- YAu2Cd (space group Fm-3m): anisotropic Eliashberg theory in PBEsol superconducting temperature by anisotropic Eliashberg theory 1.9 K
- Heusler ScPd2Sn (space group Fm-3m): anisotropic Eliashberg theory in PBEsol superconducting temperature by anisotropic Eliashberg theory 2.7 K [measured: superconducting temperature = 2.25 K (by transport measurements)]
- BiPtS (space group P213): anisotropic Eliashberg theory in PBEsol superconducting temperature by anisotropic Eliashberg theory 1.8 K
- PdPt4Cd4 (space group I4/mmm): anisotropic Eliashberg theory in PBEsol superconducting temperature by anisotropic Eliashberg theory 0.0 K
- ThHg (space group P4/mmm): anisotropic Eliashberg theory in PBEsol superconducting temperature by anisotropic Eliashberg theory 0.4 K
- RaBaSb (space group I4/mmm): anisotropic Eliashberg theory in PBEsol superconducting temperature by anisotropic Eliashberg theory 2.0 K
- BaOs2P2 (space group I4/mmm): anisotropic Eliashberg theory in PBEsol superconducting temperature by anisotropic Eliashberg theory 0.0 K
- CsCl-type AgZn: anisotropic Eliashberg theory in PBEsol superconducting temperature by anisotropic Eliashberg theory 0.0 K
- CaTi4CN4 (space group R-3m): anisotropic Eliashberg theory in PBEsol superconducting temperature by anisotropic Eliashberg theory 3.4 K
- LiCaAl2 (space group R-3m): anisotropic Eliashberg theory in PBEsol superconducting temperature by anisotropic Eliashberg theory 0.4 K
- YMg2 (space group Fd-3m): anisotropic Eliashberg theory in PBEsol superconducting temperature by anisotropic Eliashberg theory 1.0 K
- Sc3TcAl3Ge2 (space group P-62m): anisotropic Eliashberg theory in PBEsol superconducting temperature by anisotropic Eliashberg theory 0.0 K
- BaSn (space group Cmcm): anisotropic Eliashberg theory in PBEsol superconducting temperature by anisotropic Eliashberg theory 0.0 K
- NaBa (space group Pm-3m): anisotropic Eliashberg theory in PBEsol superconducting temperature by anisotropic Eliashberg theory 0.0 K
- ScMg6 (space group R-3m): anisotropic Eliashberg theory in PBEsol superconducting temperature by anisotropic Eliashberg theory 0.0 K
- BaMg2PdPt (space group I4mm): anisotropic Eliashberg theory in PBEsol superconducting temperature by anisotropic Eliashberg theory 0.0 K
- CdIn3Sb4 (space group P-43m): anisotropic Eliashberg theory in PBEsol superconducting temperature by anisotropic Eliashberg theory 0.0 K
- fluorite-type PtSn2: anisotropic Eliashberg theory in PBEsol superconducting temperature by anisotropic Eliashberg theory 0.0 K
- LiSn2Se3 (space group Immm): anisotropic Eliashberg theory in PBEsol superconducting temperature by anisotropic Eliashberg theory 7.9 K
- TiSiPo (space group P4/nmm): anisotropic Eliashberg theory in PBEsol superconducting temperature by anisotropic Eliashberg theory 0.0 K
- Ti2CBr2 (space group P-3m1): anisotropic Eliashberg theory in PBEsol superconducting temperature by anisotropic Eliashberg theory 0.0 K
- SrLaAu4 (space group Imm2): anisotropic Eliashberg theory in PBEsol superconducting temperature by anisotropic Eliashberg theory 0.4 K
- SrSn (space group Cmcm): anisotropic Eliashberg theory in PBEsol superconducting temperature by anisotropic Eliashberg theory 0.0 K
- CaYRu4Si4 (space group P4/mmm): anisotropic Eliashberg theory in PBEsol superconducting temperature by anisotropic Eliashberg theory 0.0 K
- Ca2Rh3Sb (space group R-3m): anisotropic Eliashberg theory in PBEsol superconducting temperature by anisotropic Eliashberg theory 0.2 K
- HfZrN (space group P3m1): anisotropic Eliashberg theory in PBEsol superconducting temperature by anisotropic Eliashberg theory 5.9 K
- ordered YSn0.75Si0.25 (space group Amm2): anisotropic Eliashberg theory in PBEsol superconducting temperature by anisotropic Eliashberg theory 0.0 K
- MgNiPdSn (space group F-43m): anisotropic Eliashberg theory in PBEsol superconducting temperature by anisotropic Eliashberg theory 0.6 K
- BaSrPt (space group R3m): anisotropic Eliashberg theory in PBEsol superconducting temperature by anisotropic Eliashberg theory 0.0 K
- Zr6PbBi (space group Pm-3): anisotropic Eliashberg theory in PBEsol superconducting temperature by anisotropic Eliashberg theory 10.9 K
- SrGa2 (space group P6/mmm): anisotropic Eliashberg theory in PBEsol superconducting temperature by anisotropic Eliashberg theory 0.3 K
- Sc2Rh4PbBi (space group P4/mmm): anisotropic Eliashberg theory in PBEsol superconducting temperature by anisotropic Eliashberg theory 0.0 K